Computed values

Cs3Sb2I9 [P-3m1] was studied in HSEsol, where its theoretical smallest direct band-gap energy E_g,dir equals 1.84 eV.
Within r2SCAN with independent particles and HSE06's gap, where absorption reaches 1 per μm, Mn2ZnAs2 [P-3m1] (on the r2SCAN structure) (remark: by direct transitions alone, 0.18 eV above the indirect gap) is found to have a theoretical optical gap of 1.26 eV.
Within HSEsol, ClMoNa₃O₄ [P4/nmm, No. 129] is found to have a theoretical bandgap of 6.1 eV.
α-Mn₂O₃ [Pbca, No. 61] was studied in revPBE, where its mean atomic volume equals 11 Å3/atom. Experiment gives Mn2O3 (Pbca) a volume of 10.44 Å³/atom (diffraction).